Compound  Space group  System  Method  Average volume per atom [Å³ per atom]  experimental value
Hf5ZrN6  #187  P = 16 GPa  LAK  11.3  -
NaLiTaNbO6  #146  -  DFT (PBE)  11.7  -
LiCrAsI  #156  -  MACE-MPA-0 (machine-learned potential)  22.4  -
C54-TiSi2  -  -  PET-OMAD-S (machine-learned potential)  13.8  volume 14.14 Å³/atom (diffraction)
BAl2N3  #156  P = 6 GPa  DFT (PBEsol)  8.8  -
PbGeSi2O8  C2  -  DFT (PBEsol)  15.2  -
GeSi3C4  #156  -1.5% equibiaxial strain in (0001)  DFT-LDA  10.3  -
Be3Cd4SeTe6  #8  -  DFT (PBEsol)  27.6  -
wurtzite MgO  -  -  DFT (PBE)  12.1  MgO (Fm-3m): volume 9.34 Å³/atom (diffraction)
In2GaSe3  #164  -  revPBE  25.6  -
cristobalite-type BPO4  -  -1% equibiaxial strain in (001)  PBE+D3(BJ)  10.5  unstrained BPO4 (I-4): volume 10.38 Å³/atom (diffraction)
Cd5Al3  #22  -  DFT-LDA  18.8  -